DFT results

In experiments on Zr2Ni (I4/mcm), the band gap is 0 eV (a metal, no gap). Within WC+SOC, C16 Zr2Ni in I4/mcm, no. 140 is found to have a calculated band gap of 0.00 eV.

A two-dimensional structure of germanium (Ge) was studied in HSEsol, where its calculated band gap equals 0.00 eV.

In experiments on SnO2 (phase not stated), the band gap is 3.6 eV (bulk, approximate). Within HSE06, tin dioxide (SnO2) in P6222, no. 180 is found to have a calculated band gap of 3.43 eV.

Ge3Si in P3m1 (+2.4% uniaxial strain along [1-100]) was studied in r²SCAN (remark: doubtful: so small a gap may close between the k-points), where its calculated band gap equals 0.02 eV.

Within PBE, Li2BaSrF6 in P4/mmm, no. 123 is found to have a calculated band gap of 6.81 eV.

When unstrained SnS2 (berndtite, P-3m1) is measured, the band gap is 2.1 eV. Within GW (G₀W₀@PBE), 1T-tin disulfide (-2.4% biaxial strain in the (0001) plane, other dimensions held) is found to have a calculated band gap of 2.19 eV.

half-Heusler TiCoSb in F-43m (at 4 GPa) was studied in GW (G₀W₀@PBE), where its calculated band gap equals 1.45 eV.

In the lab, unstrained TiO2 (rutile, P42/mnm) shows a band gap of 3.03 eV. rutile (titanium dioxide) (+2.25% biaxial strain in the (001) plane) was studied in GW (G₀W₀@PBE), where its calculated band gap equals 3.06 eV.

As measured, InS (Pnnm) has a band gap of 2.11 eV (orthorhombic, single crystal, 10 K, optical absorption). Within HSE06@PBE, orthorhombic indium monosulfide is found to have a calculated band gap of 1.52 eV.

ordered ZnS0.875Se0.125 in P3m1, no. 156 was studied in HSE06@PBE, where its calculated band gap equals 2.74 eV.

Within PBEsol+D3(BJ), ordered Ge0.75Si0.25O2 in Cmmm, no. 65 (+1.5% biaxial strain in the (001) plane) is found to have a calculated band gap of 1.96 eV.

Within GW (G₀W₀@PBE), BAlP2 in P3m1 is found to have a calculated band gap of 1.10 eV.

Within HSE06, Ba2ZrPbO6 in P4/mmm is found to have a calculated band gap of 2.97 eV.

Within HSE06@PBE, ordered Hf0.5Zr0.5F4 in P2, no. 3 is found to have a calculated band gap of 8.47 eV.

As measured, InP (F-43m) has a band gap of 1.35 eV (cubic (-43m)). Within HSE06@PBE, zinc-blende indium phosphide is found to have a calculated band gap of 1.11 eV.

Within PBEsol, Co3PtGeSi3 in R3, no. 146 is found to have a calculated band gap of 0.00 eV.